compound	space group	case	experiment	method	result
Ag3Rh	Pm-3m	-	-	DFT-PBEsol	D_calc 11.19 g/cm3; mean nearest-neighbor separation 2.818 Å; lattice parameter a 3.985 Å; mean Rh–neighbor distance (12 nearest neighbors) 2.818 Å; mean Ag–neighbor distance (12 nearest neighbors) 2.818 Å
rock-salt zirconium monoboride	-	-	density 6.7 g/cm³ (NaCl type, X-ray), a = 4.65 Å (face-centered cubic, X-ray diffraction)	DFT-PBEsol	D_calc 5.889 g/cm3; mean nearest-neighbor separation 2.432 Å; lattice parameter a 4.864 Å; average nearest-neighbor distance at the 6-coordinate B site 2.432 Å
Al2PSb	P-4m2	-	-	DFT-PBEsol	D_calc 3.494 g/cm3; mean nearest-neighbor separation 2.473 Å; lattice parameter a 4.107 Å; lattice parameter c 5.824 Å; average nearest-neighbor distance at the 4-coordinate Al site 2.521 Å
HfWVC₂	#160	-	-	DFT-PBEsol	D_calc 12.31 g/cm3; mean nearest-neighbor separation 2.118 Å; lattice parameter a 3.078 Å; lattice parameter c 21.56 Å; average nearest-neighbor distance at the 3-coordinate W site 2.078 Å
chalcopyrite copper gallium diselenide	-	-	density 5.56 g/cm³ (chalcopyrite), a = 5.618, c = 11.01 Å (chalcopyrite, 298 K)	DFT-PBEsol	D_calc 5.616 g/cm3; mean nearest-neighbor separation 2.397 Å; lattice parameter a 5.575 Å; lattice parameter c 11.08 Å; average nearest-neighbor distance at the 4-coordinate Ga site 2.434 Å
MoCo2Al	P4/mmm	-	-	DFT-PBEsol	D_calc 8.436 g/cm3; mean nearest-neighbor separation 2.473 Å; lattice parameter a 2.689 Å; lattice parameter c 6.554 Å; average nearest-neighbor distance at the 12-coordinate Mo site 2.622 Å
CuAgAl2S4	I-4	-	-	DFT-PBEsol	D_calc 3.799 g/cm3; mean nearest-neighbor separation 2.295 Å; lattice parameter a 5.422 Å; lattice parameter c 10.52 Å; mean Cu–neighbor distance (4 nearest neighbors) 2.298 Å; mean Ag–neighbor distance (4 nearest neighbors) 2.479 Å
RuSiO4	I41md	-	-	DFT-PBEsol	D_calc 5.888 g/cm3; mean nearest-neighbor separation 1.804 Å; lattice parameter a 6.122 Å; lattice parameter c 5.814 Å; mean Si–neighbor distance (6 nearest neighbors) 1.810 Å; mean Ru–neighbor distance (6 nearest neighbors) 1.948 Å
cubic SrF2	Fm-3m	-1.2% biaxial strain in the (001) plane	unstrained SrF2 (Fm-3m): density 4.24 g/cm³ (293 K)	DFT-PBEsol	D_calc 4.415 g/cm3; mean nearest-neighbor separation 2.485 Å; shortest Sr–neighbor distance in the first coordination shell 2.485 Å; longest Sr bond length in the first coordination shell 2.485 Å; strain component in the direction normal to (001) 0.931 %
Sc2C	P-3m1	-	-	DFT-PBEsol	D_calc 3.215 g/cm3; mean nearest-neighbor separation 2.257 Å; lattice parameter a 3.288 Å; lattice parameter c 5.625 Å; average nearest-neighbor distance at the 3-coordinate Sc site 2.257 Å
LiIrAl₂	#225	-	a = 6.006 Å (diffraction)	DFT-PBEsol	D_calc 7.805 g/cm3; mean nearest-neighbor separation 2.596 Å; lattice parameter a 5.995 Å; average nearest-neighbor distance at the 8-coordinate Al site 2.596 Å
boron antimonide	#216	-	-	DFT-PBEsol	D_calc 6.143 g/cm3; mean nearest-neighbor separation 2.266 Å; lattice parameter a 5.234 Å; average nearest-neighbor distance at the 4-coordinate Sb site 2.266 Å
rock-salt tantalum carbide	-	(001) biaxial strain, ε = -0.5%	unstrained TaC (Fm-3m): density 14.3 g/cm³ (298 K)	DFT-PBEsol	D_calc 14.78 g/cm3; mean nearest-neighbor separation 2.209 Å; shortest Ta–neighbor distance in the first coordination shell 2.209 Å; longest Ta bond length in the first coordination shell 2.223 Å; strain component in the direction normal to (001) 0.126 %
yttrium orthovanadate	#141	-	density 4.23 g/cm³ (zircon, single crystal), a = 7.123, c = 6.291 Å (zircon)	DFT-PBEsol	D_calc 4.290 g/cm3; mean nearest-neighbor separation 1.806 Å; lattice parameter a 7.108 Å; lattice parameter c 6.246 Å; average nearest-neighbor distance at the 8-coordinate Y site 2.353 Å
KTcSe4	I41/a	-	-	DFT-r2SCAN	D_calc 3.875 g/cm3; mean nearest-neighbor separation 2.452 Å; lattice parameter a 6.591 Å; lattice parameter c 17.87 Å; avg. 1NN shell distance (Se site) 2.263 Å
BeZn₂S₃	#156	-	-	DFT-PBEsol	D_calc 3.720 g/cm3; mean nearest-neighbor separation 2.205 Å; lattice parameter a 3.670 Å; lattice parameter c 9.028 Å; average nearest-neighbor distance at the 4-coordinate Be site 2.175 Å